First-principles data

When Th3P4-type La3S4 is calculated with PBEsol, the lattice constant a is 8.610 Å. As measured, La3S4 (I-43d) has a = 8.7 Å (diffraction).
When CrS (C2/c) is calculated with optB88-vdW, the formation energy is -0.60 eV/atom. Measurements on CrS (C2/c) find a formation enthalpy of -155.6 kJ/mol (monoclinic, 298 K).
When zinc-blende beryllium sulphide is calculated with vdW-DF-cx, the volume is 14.4 Å³/atom.
We ran revTPSS on merenskyite (palladium ditelluride) and found that its volume is 24.3 Å³/atom. In experiments on it, the volume is 23.90 Å³/atom (113 K, diffraction).